TiSe2 (space group I41/amd) by PBEsol -> cell volume per atom 21 Å³/atom; vs measured: TiSe2 (P-3m1): volume = 21.80 Å³/atom (diffraction)
Ag2AlBTeSe3 (space group P1) by PBEsol -> VRH shear modulus G 20.71 GPa, VRH-averaged elastic modulus E 54.99 GPa, highest Gamma-point phonon wavenumber of the calculated cell 556.1 cm^-1, mixing energy relative to Ag2AlBSe4 and Ag2AlBTe4 in the I-4 structure 7.855 meV/atom, Poisson's ratio (Hill) 0.328, longitudinal acoustic velocity (polycrystalline average) 3.750 km/s